{"compound": "InTaO4", "space_group": "Cmcm", "system": "-1.6% biaxial strain in the (001) plane", "method": "HSE06", "computed minimum direct band gap [eV]": 5.059, "harmonic mean of the directional hole effective masses [m_0]": 1.374, "strain energy [meV atom⁻¹]": 4.231, "mean in-plane stress σ∥ (positive = tensile) [GPa]": -2.805}
{"compound": "AgMnPO5", "space_group": "P-1", "method": "HSE06", "computed minimum direct band gap [eV]": 1.133, "largest local magnetic moment (spin contribution) [Bohr magnetons]": 2.830}
{"compound": "Sn3As4", "space_group": "P-43m", "system": "at 2 GPa", "method": "B3PW91", "computed minimum direct band gap [eV]": 1.685}
{"compound": "AuCuBrI", "space_group": "P3m1", "method": "QSGW", "computed minimum direct band gap [eV]": 1.862}
{"compound": "Li5HF4", "space_group": "R-3m", "system": "+1.5% biaxial strain in the (0001) plane", "method": "mBJ", "computed minimum direct band gap [eV]": 9.197}
{"compound": "PbBi2Te2Se2", "space_group": "P2/m", "system": "-3% uniaxial strain along [100]", "method": "HSE06", "computed minimum direct band gap [eV]": 0.748}
{"compound": "ordered ZnSiP0.5SbAs0.5", "space_group": "C2", "method": "r2SCAN", "computed minimum direct band gap [eV]": 0.715}
{"compound": "Ga2SnGeO7", "space_group": "Cm", "system": "on the lattice of In2SnGeO7", "method": "mBJ", "computed minimum direct band gap [eV]": 3.254}
{"compound": "CsAuSe2", "space_group": "P4/mbm", "method": "PBEsol", "computed minimum direct band gap [eV]": 1.226}
{"compound": "ordered ZrI2.5Cl0.5", "space_group": "Amm2", "method": "B3LYP", "computed minimum direct band gap [eV]": 1.180}
{"compound": "K3Rb3H4F2", "space_group": "C2", "method": "HISS", "computed minimum direct band gap [eV]": 5.245, "harmonic mean of the directional hole effective masses [m_0]": 1.517}
{"compound": "RaSnCl6", "space_group": "R-3", "method": "HSE06", "computed minimum direct band gap [eV]": 4.141, "harmonic mean of the directional hole effective masses [m_0]": 2.419}
{"compound": "ilmenite-type ZnTiO3", "method": "DD-RSH-CAM", "computed minimum direct band gap [eV]": 6.017, "experiment": "band gap = 3.1 eV"}
{"compound": "C4H12F4O2Se2Sn2", "space_group": "P-1", "method": "HSE06+D3(BJ)", "computed minimum direct band gap [eV]": 5.017}
{"compound": "B4SbAsP2", "space_group": "Pm", "method": "evGW0@r²SCAN", "computed minimum direct band gap [eV]": 1.342}
{"compound": "KAlTe2", "space_group": "P4_2/m", "method": "DD-r²SCANH", "computed minimum direct band gap [eV]": 4.167}
{"compound": "CaAl2Po4", "space_group": "I422", "method": "Hartree-Fock", "computed minimum direct band gap [eV]": 6.484}
{"compound": "C14H14Cl2CdN2O", "space_group": "P-1", "method": "HSE06+D3", "computed minimum direct band gap [eV]": 2.895}
{"compound": "ferroelectric thiourea (CH4N2S)", "system": "at 2 GPa", "method": "HSE06+D3", "computed minimum direct band gap [eV]": 4.420}
{"compound": "CaZnAsI", "space_group": "R-3m", "method": "r²SCANh", "computed minimum direct band gap [eV]": 1.635}
{"compound": "rock-salt MgS", "space_group": "Fm-3m", "method": "GW (G0W0 from PBE)", "computed minimum direct band gap [eV]": 5.055}
{"compound": "Ga4Al3P6As", "space_group": "R3m", "system": "-1% biaxial strain in the (10-10) plane", "method": "HSE06", "computed minimum direct band gap [eV]": 2.442}
{"compound": "SnPtS4", "space_group": "P-4m2", "system": "+3% uniaxial strain along [001]", "method": "LDA", "computed minimum direct band gap [eV]": 1.440}
{"compound": "K2NaYCl6", "space_group": "R-3", "system": "-3% biaxial strain in the (0001) plane", "method": "LDA", "computed minimum direct band gap [eV]": 5.121}
{"compound": "SiSb4Te7", "space_group": "P-3m1", "system": "-2.4% biaxial strain in the (0001) plane", "method": "r²SCAN+rVV10", "remark": "doubtful: the gap is so narrow that the bands may be crossed or inverted", "computed minimum direct band gap [eV]": 0.224}
{"compound": "AuSbO2", "space_group": "R-3m", "method": "HSE06", "computed minimum direct band gap [eV]": 2.474, "harmonic mean of the directional hole effective masses [m_0]": 1.249}
{"compound": "Ba3SrNb2O9", "space_group": "P63/mmc", "method": "PBE0@PBE", "computed minimum direct band gap [eV]": 6.042}
{"compound": "BiNbO4", "space_group": "Cmc2_1", "system": "+1% uniaxial strain along [100]", "method": "HSE06", "computed minimum direct band gap [eV]": 3.977, "strain energy [meV atom⁻¹]": 1.149, "tension-positive uniaxial stress [GPa]": 2.886, "experiment": "BiNbO4 (P-1): optical gap = 3.36 eV (at an unstated temperature, by diffuse reflectance, on a polycrystal)"}
{"compound": "Ga4B3Sb7", "space_group": "R3", "method": "HSE06", "computed minimum direct band gap [eV]": 1.611}
{"compound": "LiBa2CuO4", "space_group": "P4/mmm", "system": "on the lattice of LiSr2CuO4", "method": "r2SCAN", "computed minimum direct band gap [eV]": 0.649}
{"compound": "Ca2ScAsO6", "space_group": "Fm-3m", "method": "DD-RSH-CAM", "computed minimum direct band gap [eV]": 7.420}
{"compound": "LaFeO3", "space_group": "Imma", "method": "HSE06", "computed minimum direct band gap [eV]": 3.673, "largest local magnetic moment (spin contribution) [Bohr magnetons]": 4.089, "experiment": "LaFeO3 (Pnma): ordered moment = 4 μB (for Fe, 290 K, neutron powder diffraction)"}